{"formula": "YCu3S3 (yttrium copper sulfide)", "sg": "R-3", "xc": "r2SCAN meta-GGA", "shear modulus of elasticity [GPa]": 38, "tensile modulus [GPa]": 100}
{"formula": "orthorhombic LiMgN", "xc": "HSE06 hybrid DFT", "average volume per atom [Å³ per atom]": 10.2}
{"formula": "La3YO6 (lanthanum yttrium oxide)", "sg": "R-3", "case": "(21-34) face", "xc": "r2SCAN meta-GGA", "ionisation potential from a semi-local functional [eV]": 4.75, "χ (semilocal DFT) [eV]": 0.43}
{"formula": "ZrNbTe4", "sg": "C2/m", "xc": "r2SCAN+D4", "density ρ [g/cm3]": 6.59, "energy above the convex hull of competing phases [meV per atom]": 47, "total density of states (TDOS) at EF [per eV per atom]": 0.53}
{"formula": "Ba6Al2O8(O2)", "sg": "I4/m", "xc": "r2SCAN meta-GGA", "shear modulus of elasticity [GPa]": 16, "tensile modulus [GPa]": 44}
{"formula": "NbRhSi (niobium rhodium silicide)", "sg": "Pnma", "xc": "r2SCAN+rVV10", "bulk modulus B0 [GPa]": 244}
{"formula": "Ca-Pd-Au compound Ca2Pd3Au4", "sg": "Fmmm", "case": "(001) face", "xc": "r2SCAN meta-GGA", "surface energy σ [J m⁻²]": 0.96}
{"formula": "Rb8Li8Mg7FeO16", "sg": "Cm", "xc": "r2SCAN meta-GGA", "bulk modulus B0 [GPa]": 59}
{"formula": "rutile SnO2", "sg": "P42/mnm", "case": "interstitial O", "xc": "r2SCAN, against HSE06's band edges", "donor transition level below the conduction band minimum [eV]": 2.07, "min(ET − EV, EC − ET) for the deepest defect level [eV]": 0.77}
{"formula": "NaZn2InTe4 (sodium zinc indium telluride)", "sg": "I-42m", "xc": "r2SCAN+rVV10", "formation energy [eV/atom]": -0.57}
{"formula": "CsSb2S4", "sg": "P-1", "xc": "HSE06 hybrid DFT", "calculated energy band gap [eV]": 1.92, "lab value": "band gap 2.05 eV (experimental gap quoted from McCarthy and Kanatzidis)"}
{"formula": "Hf6Zr3N", "sg": "Cmc21", "case": "(221) surface", "xc": "r2SCAN+rVV10", "surface energy σ [J m⁻²]": 2.30}